First-principles data

[LDA] loellingite iron diarsenide (remark: doubtful: the gap is so narrow that the bands may be inverted): hole eff. mass (directional harmonic avg.) = 0.641 m_0
[PBE] γ-titanium aluminide (P4/mmm), +3% biaxial (001) strain at constant perpendicular cell length: computed bandgap = 0.00 eV; vs experimental value: unstrained TiAl (phase not stated): band gap = 0 eV (metallic, no gap)
[LDA] Li2NaSb (Fm-3m): atomic volume = 18.4 A^3/atom
[MACE-MPA-0 (machine-learned potential)] AlMoTiC (P6_3mc) (remark: without LO-TO splitting): maximum zone-center phonon frequency (no LO-TO splitting) = 598 1/cm
[PBEsol] Li2ZnGe (F-43m): incompressibility = 55 GPa
[PBEsol] chalcopyrite CuGaSe2 (I-42d): crystal density = 5.616 g/cm³, average nearest-neighbor distance ⟨dNN⟩ = 2.397 Å, cell length a = 5.575 Å, unit-cell parameter c = 11.08 Å, average Se-site bond length (4 nearest neighbors) = 2.409 Å; vs experimental value: density = 5.56 g/cm³ (chalcopyrite), a = 5.618, c = 11.01 Å (chalcopyrite, 298 K)
[PBEsol] Al2PSb (P-4m2), ε_[110] = +2.4%, uniaxial: cell length a = 4.140 Å, unit-cell parameter c = 5.779 Å, crystal density = 3.466 g/cm³, average nearest-neighbor distance ⟨dNN⟩ = 2.481 Å, minimum first-shell distance around P = 2.433 Å, maximum distance from P to its first-shell neighbors = 2.433 Å
[HSE06@PBE] rhombohedral potassium niobium oxide, ε_[0001] = -0.5%, uniaxial: computed bandgap = 3.97 eV
[PBE] AuCu3-type ScIn3 (Pm-3m): heat of formation = -0.31 eV per atom
[PBEsol] TlBiS2 (R-3m): lowest zone-centre optic mode frequency (negative when imaginary) = 43.03 1/cm, direction-averaged lattice contribution to the thermal conductivity at room temperature = 1.237 W/(m K), 300 K lattice thermal conductivity (LTC) transverse to the c axis = 1.341 W/(m K), lattice thermal conductivity κL along c at room temperature = 1.029 W/(m K), average lattice thermal conductivity of the isotopically pure crystal at room temperature = 1.238 W/(m K); vs experimental value: thermal conductivity = 0.875 W/(m K) (300 K)
[WC] cuprite (copper(I) oxide), 8 GPa: computed bandgap = 0.65 eV; vs experimental value: Cu2O (cuprite, Pn-3m) at ambient pressure: band gap = 2.17 eV
[PBEsol] calcite-type indium orthoborate: elastic Debye temperature θD = 551.4 K
[optB88-vdW] calcium acetylide-I: heat of formation = -0.25 eV per atom; vs experimental value: formation enthalpy = -59.8 kJ/mol (C11, 298 K)
[PBEsol] AlBP2 (P3m1), ε_[1-100] = +3%, uniaxial: polycrystalline longitudinal sound velocity = 8.647 km s⁻¹, transverse wave speed cT in a polycrystalline solid = 5.180 km s⁻¹, elastic Debye temperature θD = 676.1 K
[PBEsol] YKO2 (R-3m): elastic stiffness constant C33 = 144.8 GPa, elastic stiffness constant C44 = 36.17 GPa, Poisson's ratio (Hill) = 0.245, polycrystalline longitudinal sound velocity = 6.159 km s⁻¹, transverse wave speed cT in a polycrystalline solid = 3.579 km s⁻¹, elastic Debye temperature θD = 471.8 K
[SCAN] L21 InNi2Zr: atomic volume = 15.2 A^3/atom